HfClF$_3$ (C2/m, monoclinic) was studied in DFT-HSE06, where its volume equals 18.7 Å³/atom. Within DFT-r2SCAN, Tl$_3$O$_3$N (Pm, monoclinic) is found to have a volume of 21.9 Å³/atom. VOsLi$_2$O$_6$ (Pnn2, orthorhombic) was studied in r2SCAN+U, where its volume equals 10.1 Å³/atom. Sr2Ni3Si3P6 (R32) was studied in DFT-r2SCAN, where its volume equals 18.2 Å³/atom. In experiments on Cs2O (R-3m), the volume is 33.10 Å³/atom (diffraction). Cs2O (P21/c) was studied in DFT-r2SCAN, where its volume equals 30.9 Å³/atom. Within r2SCAN+U, Rb$_2$FeSO$_4$F$_2$ (P-1, triclinic) is found to have a volume of 18.2 Å³/atom. PdZnK$_2$F$_6$ (P4/mmm, tetragonal) was studied in DFT-r2SCAN, where its volume equals 14.4 Å³/atom. Experimentally, KAlF4 (P4/mbm) has a volume of 13.04 Å³/atom (diffraction). potassium tetrafluoroaluminate (P4/mbm, tetragonal) was studied in r2SCAN+rVV10, where its volume equals 12.7 Å³/atom.